{"compound": "U2RhC2", "space_group": "I4/mmm", "method": "PBEsol, Reuss's bound at 300 K", "PBEsol Reuss bulk modulus K_R at 300 K [GPa]": 180.1}
{"compound": "Sc4TiN5", "space_group": "R-3m, No. 166", "system": "spin-orbit: if heavy", "method": "linear response in r2SCAN", "electron-phonon coupling constant": 0.36}
{"compound": "Rb2ZnSnTe4", "space_group": "I-42m, No. 121", "method": "HSE06 hybrid DFT", "calculated bandgap energy [eV]": 1.44}
{"compound": "Ta2Co3Si", "space_group": "P63/mmc", "method": "r2SCAN meta-GGA", "ΔH_f [eV per atom]": -0.40}
{"compound": "copper(I) tetracyanoborate", "space_group": "P-43m, No. 215", "method": "r2SCAN+rVV10", "min. optical phonon freq. (Γ point) [cm⁻¹]": 76, "highest Γ-point phonon frequency including LO–TO splitting [cm⁻¹]": 2318}
{"compound": "LiSb2Te4", "space_group": "R-3m, No. 166", "method": "DFT (PBEsol)", "logarithmically averaged phonon energy ħω_log including SOC [meV]": 7.6, "London magnetic penetration depth of the defect-free crystal with spin-orbit coupling (SOC) [nm]": 75, "ξ_clean (incl. spin-orbit coupling) [nm]": 1267, "λ × mean-squared phonon energy with spin-orbit interaction [meV²]": 59}
{"compound": "Sn7GeO16", "space_group": "Immm, No. 71", "method": "r2SCAN meta-GGA", "κ_L along a at 300 K (BTE, r2SCAN) [W m-1 K-1]": 25.29, "κ_lat,b (300 K, BTE, r2SCAN) [W m-1 K-1]": 24.39, "κ_L,c(300 K) from DFT (r2SCAN) + phonon BTE [W m-1 K-1]": 28.99, "Λ_50 at 300 K (phonon BTE, r2SCAN) [nm]": 73.3, "isotopically pure average lattice thermal conductivity at 300 K (r2SCAN, BTE) [W m-1 K-1]": 27.26, "r2SCAN BTE 4ph share of heat-carrying phonon scattering at T = 300 K [%]": 4.0}
{"compound": "SmAg2Zn3", "space_group": "P6/mmm, No. 191", "method": "r2SCAN meta-GGA", "crystal density [g/cm^3]": 8.52, "formation energy ΔE_cp relative to the most competing phases [meV/atom]": 1, "DOS(E_F) [per eV per atom]": 0.45}
{"compound": "rubidium metavanadate", "space_group": "Pbcm, No. 57", "method": "G0W0 with spin-orbit coupling", "calculated bandgap energy [eV]": 5.85, "experimental value": "band gap = 3.1 eV (powder, 295 K, diffuse reflectance)"}
{"compound": "Bi4Te5S", "space_group": "R-3m, No. 166", "method": "optB86b-vdW", "crystal density [g/cm^3]": 7.54, "formation energy ΔE_cp relative to the most competing phases [meV/atom]": 3}
{"compound": "InZr4Te8", "space_group": "P-3m1, No. 164", "method": "r2SCAN meta-GGA", "ΔH_f [eV per atom]": -0.96}
{"compound": "cassiterite (tin dioxide)", "method": "r2SCAN with independent particles and HSE06's gap", "V_d": 30.7, "spread in the absorption edge across light polarizations [eV]": 0.67, "IPA optical dielectric constant": 3.74, "maximum theoretical power conversion efficiency (PCE) of a solar absorber layer 500 nm thick [%]": 0.7, "linear absorption coefficient at a wavelength of 589 nm [per μm]": 0.00, "experimental value": "electronic permittivity = 4 (rutile, directional average)"}
{"compound": "Sb3AsTe3", "space_group": "R-3m, No. 166", "method": "r2SCAN+rVV10", "ΔH_f [eV per atom]": -0.07}
{"compound": "Tb3Co2Ge3", "space_group": "Cmcm, No. 63", "method": "Meep, on r2SCAN", "wire-grid polarizer extinction ratio at 365 nm [dB]": 27.8, "wire-grid transmission for the passed polarisation at 365 nm [%]": 65}
{"compound": "tribromofluoromethane", "space_group": "Pnma, No. 62", "system": "(100) face", "method": "r2SCAN+rVV10", "E_surf [J/m^2]": 0.11}
{"compound": "Sc2Se2S", "space_group": "Fddd, No. 70", "method": "r2SCAN meta-GGA", "volume [Å³/atom]": 23.2}
{"compound": "Ti2Sn", "space_group": "P63/mmc", "method": "r2SCAN+rVV10", "ΔH_f [eV per atom]": -0.40}
{"compound": "spinel CdSc2Se4", "method": "r2SCAN with the gap of HSE06, with independent particles", "film extinction coefficient at 532 nm": 0.07, "index of refraction of the film at 532 nm": 3.06}
{"compound": "MnCo3Ge2", "space_group": "Pmma", "method": "r2SCAN meta-GGA", "shear modulus G [GPa]": 62, "Young's modulus of elasticity [GPa]": 166}
{"compound": "TbCuSn2", "space_group": "P4/nmm, No. 129", "method": "r2SCAN meta-GGA", "shear modulus G [GPa]": 38, "Young's modulus of elasticity [GPa]": 97}
{"compound": "CaNbO4", "space_group": "P-1, No. 2", "system": "(221) face", "method": "r2SCAN meta-GGA", "E_surf [J/m^2]": 0.75}
{"compound": "Tb4N3", "space_group": "I4/mmm, No. 139", "system": "(100) face", "method": "r2SCAN meta-GGA", "E_surf [J/m^2]": 1.02}
{"compound": "ScPtSi", "space_group": "Pnma, No. 62", "method": "phonons alone in r2SCAN, at 300 K", "electron mean free path λ at 300 K (r2SCAN) [nm]": 6.9}
{"compound": "cobalt monoboride", "space_group": "Pnma, No. 62", "system": "wavelength: 633, thickness: 10", "method": "r2SCAN meta-GGA", "integrated solar absorptance A_sol of an optically flat surface [%]": 41, "T_vis (daylight, 10 nm thick film) [%]": 20, "width of the spectral range with hyperbolic behavior [eV]": 0.00, "absolute reflectance anisotropy between polarizations at 633 nm [points]": 18}
{"compound": "Y3Bi2Te", "space_group": "P-3m1, No. 164", "method": "r2SCAN+rVV10", "shear modulus G [GPa]": 37, "Young's modulus of elasticity [GPa]": 93}
{"compound": "Y4In2N", "space_group": "I4/mmm, No. 139", "method": "r2SCAN meta-GGA", "bulk modulus [GPa]": 71}
{"compound": "hexagonal strontium aluminate", "space_group": "P63, No. 173", "method": "r2SCAN meta-GGA", "ΔH_f [eV per atom]": -3.32, "experimental value": "SrAl2O4 (P21): formation enthalpy = -2340.5 kJ/mol (298 K)"}
{"compound": "YGa3N4", "space_group": "Cm, No. 8", "method": "r2SCAN meta-GGA", "volume [Å³/atom]": 13.0}
{"compound": "Mg3WO6", "space_group": "R-3, No. 148", "method": "HSE06 hybrid DFT", "calculated smallest direct band-gap energy E_g,dir [eV]": 4.91}
{"compound": "Y2HfN2", "space_group": "Immm, No. 71", "method": "r2SCAN meta-GGA", "shear modulus G [GPa]": 80, "Young's modulus of elasticity [GPa]": 199}
{"compound": "chromium niobate", "space_group": "C2/m, No. 12", "method": "r2SCAN meta-GGA", "net magnetization [μB/atom]": 0.00}
{"compound": "Zr2O", "space_group": "P312, No. 149", "method": "r2SCAN meta-GGA", "shear modulus G [GPa]": 83, "Young's modulus of elasticity [GPa]": 214}